When ErSF (P4/nmm) is measured, the volume is 15.94 Å³/atom (diffraction). According to DFT (r2SCAN), tetragonal ErSF (space group P4/nmm) (remark: not the ground state) has a cell volume per atom of 16.0 Å³/atom.

At the hybrid DFT (HSE06) level, orthorhombic PdCuZn2 (space group Pmmn) shows a cell volume per atom of 13.7 Å³/atom.

At the SevenNet-0 (machine-learned potential) level, Sc4N3 (space group I4/mmm) shows a cell volume per atom of 13.3 Å³/atom.

According to DFT (r2SCAN), Sc4PdAg3 (space group P4/mmm) has a cell volume per atom of 19.4 Å³/atom.

According to DFT (LDA), hexagonal MgCdZnSe3 (space group P6_3mc) has a cell volume per atom of 24.8 Å³/atom.

According to MS1, tetragonal Zr2TaRh (space group P4/mmm) has a cell volume per atom of 18.7 Å³/atom.

Experiment gives BaO2 (I4/mmm) a volume of 16.52 Å³/atom (diffraction). According to r²SCAN+D4, tetragonal BaO2 (space group I4/mmm) has a cell volume per atom of 16.4 Å³/atom.

According to PET-OMat-S (machine-learned potential), tetragonal Fe2Al (space group I4/mmm) has a cell volume per atom of 12.1 Å³/atom.